formula; symmetry; case; measured; method; remark; highest phonon wavenumber at q = 0 (without LO–TO splitting) [1/cm]
Zr2GeC; R3m; -; -; MACE-MPA-0 (machine-learned potential); without LO-TO splitting; 458
Cd4MgS4Se; R3m; -; -; PBEsol; without LO-TO splitting; 359
BaRh2Sn; R-3m; -; -; AM05; without LO-TO splitting; 217
CaO; P6_3/mmc; -; CaO (Fm-3m): highest zone-centre phonon = 311 cm⁻¹; PBEsol; without LO-TO splitting; 381
Li2AlInSe4; I-4; -; -; r2SCAN+D4; without LO-TO splitting; 369
Y3O4Br; P4/mmm; -; -; r2SCAN; without LO-TO splitting; 565
HfPdZn2; P4/mmm; -; -; r2SCAN; without LO-TO splitting; 195
Cs2NaCdF6; Fm-3m; -; -; AM05; without LO-TO splitting; 392
Sr2Ru4Si2AsP; Amm2; uniaxial ε_[010] = -3%, ε⊥ = 0; -; r2SCAN; without LO-TO splitting; 411
Y2SnS4; C2/m; -; -; LDA; without LO-TO splitting; 299
LaPtSbO6; P312; -; -; PBEsol; without LO-TO splitting; 661
15R-SiC; -; -; highest zone-centre phonon = 965 cm⁻¹ (15R, Raman); MACE-MPA-0 (machine-learned potential); without LO-TO splitting; 863
KZrF5; Immm; -; -; BLYP+U; without LO-TO splitting; 566
GeSi9C2; Pmm2; -; -; PET-MAD-S 1.6 (machine-learned potential); without LO-TO splitting; 656
ScAl4P5; I-4; -; -; LDA; without LO-TO splitting; 427
Hf2ZrN; Cmmm; uniaxial ε_[010] = +2.4%, ε⊥ = 0; -; HSE06; without LO-TO splitting; 619
Ta4WRe; P4/mmm; -; -; vdW-DF3-opt1; without LO-TO splitting; 199
CuHfN2; P3m1; -; -; r2SCAN; without LO-TO splitting; 655
GaTeCl; P2_1/m; -; -; r2SCAN+D3(BJ); without LO-TO splitting; 398
HgAl2; Fm-3m; -; -; SOGGA; without LO-TO splitting; 232
ScInSe2O6F2; Pm; -; -; SevenNet-0 (machine-learned potential); without LO-TO splitting; 807
FeB2; P6_3/mmc; -; -; HSE06; without LO-TO splitting; 773
Ca5VO6; C2/m; +2% uniaxial strain along [010]; -; HSE06; "not the ground state; without LO-TO splitting"; 490
In2Ga3AlP6; P-4m2; -; -; SG4; without LO-TO splitting; 439